Simulation summary

When ordered Mg0.25Zn0.75S [P-43m] is calculated with DFT-r2SCAN, the G is 30 GPa and the Young's modulus E is 80 GPa.
When C15 LuCo2 (nonmagnetic calculation) is calculated with DFT-r2SCAN, the average volume per atom is 13.9 Å3/atom. Experiment gives LuCo2 (Fd-3m) a volume of 15.06 Å³/atom (diffraction).
When ordered Hg0.25Cd0.75Se [P-4m2] is calculated with r2SCAN+rVV10, the average volume per atom is 28.5 Å3/atom.
When SrSnBi2 [I-42d] (temperature: 300, bands: hse06, doping: 20) is calculated with Boltzmann transport with scattering in proportion to the density of states (r2SCAN's bands fitted to HSE06's, with spin-orbit coupling), the n-type Seebeck coefficient S (n = 10²⁰ cm⁻³, T = 300 K, scattering rate ∝ DOS) is 38 uV/K and the Seebeck coefficient α at 300 K for 10²⁰ cm⁻³ hole doping with relaxation time τ ∝ 1/DOS is 38 uV/K.
We ran r2SCAN+U on LiFe2GaRh2O8 [P212121] and found that its average volume per atom is 10.4 Å3/atom.
We ran DFT-r2SCAN on Na3Be3GeAs2 [P-62m] and found that its G is 27 GPa and its Young's modulus E is 68 GPa.
We ran DFT-HSE06 on KLuMg4S6 [R-3m] and found that its calculated Eg^dir is 4.03 eV, its crystallographic density Dx is 2.95 g/cm^3 and its energy relative to competing phases is 31 meV/atom.
When Li6LaAs3 [R-3m] is calculated with DFT-HSE06, the formation energy per atom is -1.00 eV/atom.
We ran r2SCAN+rVV10 on SbSe2 [P-3m1] and found that its calculated band gap Eg is 0.00 eV.
We ran DFT-r2SCAN on CaAgI3 [C2/m] and found that its formation energy per atom is -1.23 eV/atom.
When K3NaGa4O8 [P21/c] is calculated with DFT-r2SCAN, the average volume per atom is 14.4 Å3/atom.
We ran r2SCAN+rVV10, for the best-conducting or the mean polarisation on YHf3S6 [C2/m] and found that its lowest plasmon energy (best-conducting or mean polarization) is 1.95 eV.
When KLi2Ba3Ag2Po2Te6 [Cmm2] is calculated with r2SCAN+rVV10, the formation energy per atom is -1.17 eV/atom.
When Mn2Al3Ge(13-1) [C2] is calculated with DFT-r2SCAN, the surface energy is 1.29 J m-2.
When Ti3CN2 [P-3m1] is calculated with DFT-r2SCAN, the r2SCAN electron-phonon resistivity at 300 K in the lowest-resistivity direction is 15.75 uOhm cm, the maximum-to-minimum directional resistivity ratio from the r²SCAN functional is 1.09, the electrical resistivity due to phonon scattering at 77 K, calculated with Ziman's formula and the r2SCAN functional is 0.98 uOhm cm, the phonon-limited TCR at 300 K is 0.465 % per K, the Drude momentum relaxation time at T = 300 K calculated with r²SCAN is 6.7 fs and the intraband plasma energy at the r2SCAN level is 6.62 eV.
When Rh2Si3Te3 [R-3] is calculated with HSEsol, the average volume per atom is 20.7 Å3/atom.
When Li3In7 [P63mc] is calculated with DFT-r2SCAN, the crystallographic density Dx is 5.93 g/cm^3, the energy relative to competing phases is 95 meV/atom, the energy of cohesion is 2.30 eV/atom and the N(EF) is 0.40 per eV per atom.
When ZrSn2Se4(110) [Pbam] is calculated with DFT-r2SCAN, the valence band maximum below the vacuum level is 4.86 eV.
When dicalcium plumbide [Pnma] is calculated with r2SCAN+rVV10, the crystallographic density Dx is 4.96 g/cm^3, the energy relative to competing phases is -88 meV/atom and the energy of cohesion is 3.23 eV/atom.
We ran r2SCANh on LaAgTi2O6 [P2/c] and found that its calculated Eg^dir is 2.56 eV and its crystallographic density Dx is 6.27 g/cm^3.
We ran AMSET (r2SCAN's bands fitted to HSE06's, with spin-orbit coupling) on spinel zinc gallium oxide [Fd-3m] (temperature: 300, bands: hse06, carriers: electrons, doping: 19) and found that its n-type Seebeck coefficient S (10¹⁹ cm⁻³, 300 K, AMSET) is -122 uV/K, its AMSET power factor at 300 K and optimal electron doping is 3.8 μW/(cm K²), its n-type PF_max at 300 K (AMSET, best axis) is 3.8 μW/(cm K²), its ratio of the maximum n-type power factor along the best axis to the worst-axis power factor at the same carrier concentration (AMSET, 300 K) is 1.0 and its maximum n-type thermoelectric figure of merit at 300 K for an assumed κL is 0.11.
We ran DFT-r2SCAN on ZnPd3O7(0001) [R-3] and found that its valence band maximum below the vacuum level is 7.35 eV.
We ran r2SCAN+rVV10 on titanium diantimonide [I4/mcm] and found that its formation energy per atom is -0.45 eV/atom.
We ran r2SCAN+U on Au4WO5(121) [I-4] (remark: may be polar) and found that its surface energy is 0.36 J m-2.
When Cs2CdTiO4 [Pca21] is calculated with r2SCAN+U, the calculated Eg^dir is 3.94 eV.
We ran DFT-r2SCAN on OsGa2 [I4/mmm] and found that its formation energy per atom is -0.17 eV/atom.
When ZnHf4S8 [F-43m] is calculated with r2SCAN+rVV10, the ωp,mid/ωp,max (principal values) is 1, the solar absorptivity of a planar surface is 69 %, the daylight transmittance at a film thickness of 200 nm is 45 %, the −Re(ε)/Im(ε) at a wavelength of 555 nm is 0.00, the optical reflectance for 555 nm light is 20 % and the ΔR between polarizations at 555 nm is 0 points.
We ran DFT-r2SCAN on orthorhombic strontium tin oxide(001) [Pnma] and found that its surface energy is 1.33 J m-2.
We ran DFT-r2SCAN on ordered In0.5Ga0.5F3 [R-3] and found that its formation energy per atom is -2.86 eV/atom.
We ran r2SCAN+rVV10 on Cu2ZnBeTe4 [I-42m] and found that its plasma energy (minimum over polarisation directions) is 3.36 eV, its ωp,mid/ωp,max (principal values) is 1, its solar absorptivity of a planar surface is 53 %, its daylight transmittance at a film thickness of 10 nm is 91 %, its −Re(ε)/Im(ε) at a wavelength of 633 nm is 0.00 and its optical reflectance for 633 nm light is 24 %.
When In3SeS3 [R3m] is calculated with r2SCAN+rVV10, the G is 20 GPa and the Young's modulus E is 52 GPa.
We ran HSE06, on the structure from r2SCAN on Ba4NiO5 [P4/nmm] and found that its ε_inf is 3.87.